Crystal  Symmetry  Functional  Bulk modulus [GPa]  experimental value
ScNiSn  Pnma  r2SCAN meta-GGA  109  -
GaSbO<sub>4</sub> (gallium antimonate)  Cmmm  r2SCAN meta-GGA  210  -
Ni<sub>5</sub>Co<sub>2</sub>Li  Fmm2  r2SCAN meta-GGA  182  -
NdGa<sub>3</sub>(BO<sub>3</sub>)<sub>4</sub> (neodymium gallium borate)  R32  r²SCAN+rVV10  197  -
BeHg<sub>3</sub>Te<sub>4</sub>  P-43m  r²SCAN+rVV10  47  -
cuspidine-type Ga<sub>2</sub>Gd<sub>4</sub>O<sub>9</sub>  -  r2SCAN meta-GGA  117  -
Co<sub>2</sub>La<sub>2</sub>O<sub>3</sub>S<sub>2</sub>  I4/mmm  r2SCAN meta-GGA  98  -
Mn<sub>3</sub>Li<sub>4</sub>O<sub>8</sub>  R-3m  r²SCAN+U  118  -
Cu<sub>3</sub>Zr<sub>3</sub>O  Fd-3m  r2SCAN meta-GGA  155  -
VCo  Pm-3m  r2SCAN meta-GGA  210  -
Ga<sub>2</sub>Hg<sub>3</sub>Se<sub>6</sub>  R3  r²SCAN+rVV10  37  -
V<sub>3</sub>SnO<sub>8</sub>  P1  r²SCAN+U  207  -
scheelite-type scandium vanadate  -  r2SCAN meta-GGA  174  ScVO4 (zircon, I41/amd): bulk modulus 178 GPa (300 K, high-pressure powder XRD)
K2Mg3H8  Cmmm  r2SCAN meta-GGA  39  -
Co<sub>8</sub>Mn<sub>3</sub>Si<sub>5</sub>  Pm-3m  r2SCAN meta-GGA  238  -
Pr2CoC  Immm  r2SCAN meta-GGA  50  -